Simulation summary

* CdHg<sub>4</sub>ZnS<sub>6</sub> (Cm): SCAN+rVV10 (remark: doubtful: the gap is so narrow that the bands may be inverted) electron effective mass m* 0.04 m0
* MgHg<sub>2</sub>Zn<sub>2</sub>Te<sub>5</sub> (I-4m2): PBEsol electron effective mass m* 0.04 m0
* ordered Ge<sub>0.5</sub>Sn<sub>0.5</sub>O<sub>2</sub> (P2<sub>1</sub>/c): WC electron effective mass m* 0.18 m0
* AlGa<sub>3</sub>P<sub>4</sub>S<sub>12</sub>Se<sub>4</sub> (P1): PBEsol electron effective mass m* 0.76 m0
* ZnCdGe<sub>2</sub>N<sub>4</sub> (Pc): r²SCAN electron effective mass m* 0.17 m0
* RbMgP (P4/nmm): LDA (remark: doubtful: the result may owe much to the strain of another method's geometry) electron effective mass m* 0.16 m0
* AgCrP2S6 (P2/c): rVV10 (remark: not the ground state) electron effective mass m* 1.67 m0
* AgBSe<sub>2</sub> (P-1), 2D slab, thickness 1 layer: v2-sregTM electron effective mass m* 0.58 m0
* Pb<sub>3</sub>S<sub>2</sub>Te (C2/c): PBEsol (remark: doubtful) electron effective mass m* 0.13 m0
* Sc<sub>2</sub>Bi<sub>2</sub>Sb<sub>2</sub>Te<sub>9</sub> (Cm), 2D slab, 2-layer-thick film: r2SCAN+D3(BJ) electron effective mass m* 0.72 m0
* BiSb<sub>5</sub>SeTe<sub>8</sub> (Cm): LDA (remark: doubtful: the gap is so narrow that the bands may be inverted) electron effective mass m* 0.12 m0
* Be<sub>2</sub>GeSiAsP<sub>3</sub> (P1): PBEsol electron effective mass m* 0.31 m0
* rhombohedral InSe: HSE06+D3 electron effective mass m* 0.13 m0; vs measured: electron mass = 0.081 m_e (layered, along c, cyclotron resonance)
* SrAu<sub>2</sub>SnSeS<sub>3</sub> (P1): MVS electron effective mass m* 0.40 m0
* BaPbCl<sub>4</sub> (P4/mmm): LDA electron effective mass m* 0.43 m0
* Ba<sub>2</sub>AuP (R3m): r2SCAN+SOC electron effective mass m* 0.46 m0
* Ag<sub>2</sub>HgSnS<sub>3</sub>Te (Cm): HISS electron effective mass m* 0.13 m0
* InAl<sub>3</sub>Sb<sub>3</sub>As (P1): HSE06 (remark: doubtful) electron effective mass m* 0.19 m0
* Y<sub>4</sub>Zr<sub>3</sub>O<sub>12</sub> (P-1): r2SCAN-L electron effective mass m* 1.66 m0
* Cs2La2SnPbF12 (P3): rSCAN electron effective mass m* 0.91 m0
* Zn<sub>2</sub>Cd<sub>2</sub>SSe<sub>2</sub>Te (Amm2): HSE12 electron effective mass m* 0.15 m0
* Cd<sub>3</sub>AlGa<sub>2</sub>As<sub>3</sub>Se<sub>3</sub> (Cm): PBEsol electron effective mass m* 0.04 m0
* rhombohedral CrCl<sub>3</sub>, 2D slab, 2-layer-thick film: r²SCAN (remark: doubtful) electron effective mass m* 5.17 m0
* LiAgAl<sub>2</sub>S<sub>4</sub> (I-4): AK13 electron effective mass m* 0.41 m0
* InAl<sub>4</sub>P<sub>2</sub>As<sub>3</sub> (Cm): r²SCAN (remark: doubtful) electron effective mass m* 0.33 m0
* MgGeO<sub>3</sub> (P2<sub>1</sub>/m): PBEsol+D3(BJ) electron effective mass m* 0.37 m0
* Ta<sub>2</sub>WMoO<sub>11</sub> (R3m), 2D slab, thickness 1 layer: LDA electron effective mass m* 0.59 m0
* Pb<sub>6</sub>STe<sub>5</sub> (P-3m1): optPBE-vdW (remark: doubtful) electron effective mass m* 0.14 m0
* Lu<sub>2</sub>Ge<sub>2</sub>O<sub>7</sub> (C2/m): AM05 electron effective mass m* 0.41 m0
* Al<sub>8</sub>P<sub>5</sub>Bi<sub>3</sub> (Pm): HLE17 electron effective mass m* 0.15 m0
* AlOCl (Pca2<sub>1</sub>), 2D slab, 2-layer-thick film: HSE06+D3 electron effective mass m* 0.47 m0
* CsIBrF (I4/mmm): HISS electron effective mass m* 0.44 m0